First-principles data

NaTl3Br4 (#65); r²SCAN; volume 34.8 Å³ per atom
ZrInGa2 (I-4m2); WC; volume 18.5 Å³ per atom
AlBiO4 (Cmmm); r²SCAN; volume 11.2 Å³ per atom
SnO2 (Pbca), +1.5% biaxial strain in the (001) plane; r²SCAN+rVV10; volume 11.1 Å³ per atom; vs measured: unstrained SnO2 (P42/mnm): volume 11.91 Å³/atom (diffraction)
Fe5Ru (#65); r²SCAN; volume 12.3 Å³ per atom
Sr2AlTaO6 (#123); r²SCAN; volume 12.1 Å³ per atom
V3Fe (#223), (001)-plane biaxial strain: -0.75%; HSE06; volume 11.9 Å³ per atom
Zr3C2Si (#194); HSE03; volume 15.0 Å³ per atom
ordered Cd0.25Zn0.75Se0.75Te0.25 (#160); vdW-DF2; volume 29.2 Å³ per atom
ZrPtSSe3 (#156), (0001)-plane biaxial strain: +0.75%; r²SCAN+D3(BJ); volume 23.1 Å³ per atom
Hf2ZrTe3S2Se (Cm); r²SCAN+D3(BJ); volume 27.9 Å³ per atom
ordered YTe0.5S0.5 (#160); r²SCAN; volume 25.0 Å³ per atom
ordered In0.5Al0.5P0.75As0.25 (#160), (0001)-plane biaxial strain: +3%; PET-OMAD-S (machine-learned potential); volume 24.5 Å³ per atom
ordered GeSe0.25S0.75 (#6); rVV10; volume 22.9 Å³ per atom
RuAgCu2 (Pmm2); r²SCAN; volume 13.6 Å³ per atom
CGe3Si6 (Imm2); HSE06; volume 18.8 Å³ per atom